Computed values

| compound | space group | case | experimental value | functional | remark | result |
|---|---|---|---|---|---|---|
| tetragonal F4La2S2Sr | I4/mmm | +0.5% biaxial strain parallel to (001) | - | HSE06 | - | lowest optical phonon at the zone centre (negative if imaginary) 71.81 cm⁻¹ |
| Cd4SnGeO8 | C2/m | +0.5% biaxial strain in the (010) plane | - | optB86b-vdW | - | calculated band gap 0.31 eV |
| monoclinic PtSSe3V | Pm | - | - | r2SCAN | - | density of states within about 0.2 eV of the Fermi level 0.074 states/eV per atom; spin polarisation near the Fermi level 40.13 %; largest spin moment on one atom 1.201 μB |
| tetragonal GaN3Sc2 | I4/mmm | at 6 GPa | - | PBEsol | - | volume 10.4 Å³ per atom |
| tetragonal AlLaMgPd2 | I-4m2 | - | - | MACE-MPA-0 (machine-learned potential) | - | bulk modulus 71 GPa |
| tetragonal BaGa3In | I-4m2 | - | - | MS2 | - | density of states within about 0.2 eV of the Fermi level 0.238 states/eV per atom |
| Na2HgGeSSe3 | Cm | - | - | r2SCAN | - | mean distance from Na to its 4 nearest neighbours 2.933 Å |
| orthorhombic Si5Sn | Imm2 | - | - | PET-OMAD-S (machine-learned potential) | - | shear modulus (Hill average) 39.59 GPa; Young's modulus (Hill average) 101.2 GPa; Poisson's ratio (Hill average) 0.278; Vickers hardness (empirical estimate) 5.979 GPa; longitudinal speed of sound in a polycrystal 6.287 km/s; transverse speed of sound in a polycrystal 3.487 km/s |
| antiperovskite Ca3SnO | Pm-3m | +1.5% biaxial strain in the (111) plane | - | B1WC | - | calculated smallest direct gap 0.611 eV; energy relative to the unstrained cell 4.066 meV/atom; mean in-plane stress, positive in tension 2.172 GPa |
| cubic CdPt3 | Pm-3m | - | - | PBEsol | - | lowest optical phonon at the zone centre (negative if imaginary) 115.4 cm⁻¹ |
| rhombohedral Ag3AuCa2 | R-3m | in the Ca2Pd3Au lattice | - | v2-sregTM | - | calculated band gap 0.00 eV |
| orthorhombic RuSeTe | Pmn21 | - | - | HSE06 | - | calculated band gap 1.31 eV |
| tetragonal FK3O4 | I4/mmm | - | - | r2SCAN | - | density of states within about 0.2 eV of the Fermi level 1.275 states/eV per atom |
| trigonal selenium | P3121 | at 4 GPa | Se (P3221) at ambient pressure: smallest direct gap 1.95 eV (at an unstated temperature) | HSE06+D3(BJ) | - | calculated smallest direct gap 1.041 eV |
| rhombohedral Ag2CaCl6Sn | R3 | - | - | r2SCAN+SOC | doubtful | electron effective mass 3.33 electron masses |
| trigonal Cu9LiPd2 | P-3m1 | - | - | OFR2 | - | volume 12.0 Å³ per atom |
| CdB2SiO6 | R-3 | - | - | TASK | - | calculated band gap 6.12 eV |
| SrZnO2 | R-3m | at 6 GPa | SrZnO2 (Pnma): band gap 3.95 eV (nanostructure, optical absorption edge) | HSE06 | - | calculated smallest direct gap 4.663 eV |
| rhombohedral Cd3MgTe5Zn | R3m | - | - | PBEsol | without LO-TO splitting | highest zone-center phonon 267 cm⁻¹ |
| orthorhombic BeSe2Zn | Pmn21 | - | - | PET-OMAD-S (machine-learned potential) | - | formation energy -0.73 eV per atom |
| tetragonal Pb3S2Se | I4/mmm | - | - | MACE-MPA-0 (machine-learned potential) | - | volume 28.3 Å³ per atom |
| tetragonal GaMg6Zn | I4/mmm | - | - | r2SCAN | - | density 2.873 g/cm³; mean distance to the nearest neighbour 2.935 Å; lattice constant a 4.397 Å; lattice constant c 16.79 Å; mean distance from the Zn site to its 8 nearest neighbours 2.877 Å |
| CuAl | Pm-3m | +1.6% biaxial strain in the (001) plane | unstrained CuAl (body-centered orthorhombic): density 5.13 g/cm³ | r2SCAN | - | density 5.848 g/cm³; mean distance to the nearest neighbour 2.557 Å; shortest distance from Cu to its first shell of neighbours 2.557 Å; longest distance from Cu to its first shell of neighbours 2.557 Å; strain normal to the (001) plane -3.672 % |
| orthorhombic B2HfMo | Amm2 | - | - | PET-OMAD-S (machine-learned potential) | - | formation energy -0.76 eV per atom |